Computed values

1. Sc2IrNi (Cmmm): r²SCAN density of states within about 0.4 eV of the Fermi level 0.504 states/eV per atom, highest zone-centre vibration of the computed cell 333.4 cm⁻¹
2. Nb3GaC2 (P63/mmc): r²SCAN phonon-limited resistivity at 300 K 66 μΩ cm
3. RhSrF6 (#148): r²SCAN density 4.083 g/cm³, mean distance to the nearest neighbour 1.981 Å, lattice constant a 5.324 Å, lattice constant c 15.13 Å, mean distance from the Sr site to its 6 nearest neighbours 2.443 Å
4. MgCsH3 (#166): r²SCAN+SOC energy of formation -0.3 eV/atom
5. Au2AgCu (Cmmm): r²SCAN energy of formation 0.0 eV/atom
6. In2GaP2As (C2): HSE mean distance from Ga to its 4 nearest neighbours 2.412 Å, mean distance from In to its 4 nearest neighbours 2.579 Å
7. TiIr (Cmmm): optB86b-vdW volume 15 Å³/atom; vs experimental value: TiIr (P4/mmm): volume = 14.74 Å³/atom (diffraction)
8. SnO2 (#1): HISS volume 28 Å³/atom; vs experimental value: SnO2 (P42/mnm): volume = 11.91 Å³/atom (diffraction)
9. InZn2PdSr (#44): GGA-PBEsol density of states within about 0.2 eV of the Fermi level 0.532 states/eV per atom, shear modulus (Hill average) 19.78 GPa, Young's modulus (Hill average) 53.65 GPa, Drude plasma energy (mean over directions) 5.689 eV, resistivity times mean free path, ρλ (mean over directions) 11.33 10⁻¹⁶ Ω m², Poisson's ratio (Hill average) 0.356
10. K2GeSeTe (P21/m): r²SCAN static permittivity 11
11. In (#63): SG4 density of states within about 0.2 eV of the Fermi level 0.467 states/eV per atom
12. Fe2LaGe2 (#139), +1.6% [100] uniaxial strain: HSE volume 17 Å³/atom
13. Hf3Sn (Pm-3n): HSE density of states within about 0.2 eV of the Fermi level 0.950 states/eV per atom
14. Rh2Y2Sb (#71): GGA-PBEsol volume 21 Å³/atom
15. AlMgPSe (#160): PET-OMat-S (machine-learned potential) (remark: without LO-TO splitting) top optical phonon 395 cm-1
16. Li5Mg (#189): r²SCAN lowest optical phonon at the zone centre (negative if imaginary) 123.3 cm⁻¹